As measured, Li3SbNi2O6 (C2/m) has a volume of 9.40 Å³/atom (298 K, diffraction). PBE+U predicts that Li3SbNi2O6 (C2/m) has an atomic volume of 10 Å³ per atom. r2SCAN meta-GGA gives a sheet of WMo3S8 (+3% uniaxial strain along a shortest lattice vector) a lateral strain ε_lat (in-plane) of -0.776 %. DFT (PBEsol) gives In₂GaSbAs₂ (P3m1) a ΔEf of -0.1 eV atom⁻¹. DFT (PBEsol) predicts that Hf₃ZrCN₃ (Pm) has a lattice constant a of 5.428 Å, a cell length b of 3.157 Å, a unit cell dimension c of 5.457 Å, a density of 12.09 g/cc, a mean distance to the closest neighbouring atom of 2.257 Å and a cell angle beta (conventional cell) of 90.07 degrees. In experiments on unstrained GaAs (cubic, F-43m), the band gap is 1.42 eV (direct). HSE06 hybrid DFT predicts that GaAs (using the GaP cell parameters) has a calculated bandgap of 1.9 eV. DFT (PBEsol) predicts that RuCoSi₄ (P4/mmm) (at 16 GPa) has a density of states within about 0.2 eV of the Fermi energy of 0.363 states/eV per atom. In the lab, CoB (Pnma) shows a volume of 7.86 Å³/atom (diffraction). DFT (PBEsol) gives CoB (P6₃/mmc) an atomic volume of 8 Å³ per atom. PET-OMat-S (machine-learned potential) predicts that Co₄NiSi₁₀ (I4/mmm) has a frequency of the lowest Γ-point optical mode (negative values denote imaginary frequencies) of 95.44 cm^-1. PET-OMat-S (machine-learned potential) gives Ti2Mo2CN (I-4m2) a ΔEf of -0.6 eV atom⁻¹. DFT (PBE) gives WN2 (Fd-3m) (+3% uniaxial strain along [001]) (remark: doubtful) an average electronic part of the relative permittivity of 12.38 and a polarization-averaged long-wavelength refractive index of 3.518. DFT-LDA predicts that BeY2P2S (P-6m2) has an electron effective mass of 0.59 m₀. MACE-MPA-0 (machine-learned potential) gives K₂La₂Si₃O₁₀ (I4/mmm) a frequency of the lowest Γ-point optical mode (negative values denote imaginary frequencies) of 73.12 cm^-1. PET-MAD-S 1.6 (machine-learned potential) gives In₃As₂Sb (P2/m) an atomic volume of 25 Å³ per atom. DFT (PBEsol) gives a sheet of WMoSe4 an E_vac − E_CBM of 3.7 eV. PBE+D3(BJ) gives TiMo₂VTe₈ (Pm) a shortest Te–X distance (X in the first shell) of 2.647 Å and a largest Te–ligand distance in the first coordination shell of 2.833 Å. EAM (force field) gives TaW (Cmmm) (under biaxial strain of -2.4% in the (100) plane) a frequency of the lowest Γ-point optical mode (negative values denote imaginary frequencies) of 104.1 cm^-1.